Computed values

RbCaSbI6 (P312, no. 149), under biaxial strain of -0.75% in the (0001) plane by PBEsol => V/N 46.8 Å³ per atom
ordered In0.875Al0.125As (R3m, no. 160) by r2SCAN+rVV10 => V/N 27.4 Å³ per atom
Ti4C3N (P4/mmm, no. 123) by PET-MAD-S 1.6 (machine-learned potential) => V/N 10.1 Å³ per atom
BaMgC2N4 (P2/m, no. 10) by TM => V/N 14.3 Å³ per atom
Y2SbSe (R-3m, no. 166) by PET-OMat-S (machine-learned potential) => V/N 27.0 Å³ per atom
Hf4AuC2As (P-6m2, no. 187) by SCAN => V/N 15.8 Å³ per atom
W-Co-Pt compound WCoPt (Imm2, no. 44), under uniaxial strain of +1% in the [010] direction by PBEsol => V/N 13.5 Å³ per atom
barium copper germanide (BaCuGe2) (R-3m, no. 166) by MS2 => V/N 22.5 Å³ per atom
calcium bismuth oxide (Ca4Bi2O) (I4/mmm, no. 139) by r2SCAN => V/N 26.4 Å³ per atom
ordered Hg0.25Zn0.75S (Cm, no. 8), at 0.5 GPa by Stillinger-Weber (force field) => V/N 21.0 Å³ per atom
potassium cadmium arsenide (KCdAs) (P4/nmm, no. 129) by PET-MAD-S 1.6 (machine-learned potential) => V/N 27.5 Å³ per atom
B6P2AsSb3 (P3m1, no. 156), under biaxial strain of -0.8% in the (10-10) plane by PBEsol => V/N 14.8 Å³ per atom
YTeI (Pmmn, no. 59) by rev-vdW-DF2 => V/N 38.1 Å³ per atom
Ir-Rh-Pt compound IrRhPt10 (I4/mmm, no. 139), under biaxial strain of -1.5% in the (001) plane by PBEsol => V/N 14.6 Å³ per atom
Hg3Se2Te (P3m1) by sX-LDA => V/N 30.5 Å³ per atom
Hf3Mo (Immm) by AM05 => V/N 19.6 Å³ per atom
Ba4RhAsBrCl (P2/m, no. 10) by optB86b-vdW => V/N 34.9 Å³ per atom
strontium lead selenide (Sr3PbSe4) (P4/mmm, no. 123) by r2SCAN+rVV10 => V/N 30.1 Å³ per atom
chromium nitride (Cr4N) (Cmmm, no. 65) by LDA => V/N 9.9 Å³ per atom
AgCuCdSiTe4 (I-4), -1% biaxial strain in the (110) plane by r2SCAN => V/N 29.4 Å³ per atom
Al-La-Pt-Ga compound Al2LaPtGa (I4mm, no. 107) by PET-MAD-S 1.6 (machine-learned potential) => V/N 20.0 Å³ per atom
ScPt2Sn (P4/mmm) by r2SCAN => V/N 17.8 Å³ per atom; vs measured: ScPt2Sn (Fm-3m): volume 17.28 Å³/atom (diffraction)
lutetium gold oxide (Lu3AuO6) (P-1, no. 2) by HSE12 => V/N 12.9 Å³ per atom
3R-silver indium oxide by PBEsol => V/N 14.6 Å³ per atom; vs measured: volume 14.63 Å³/atom (diffraction)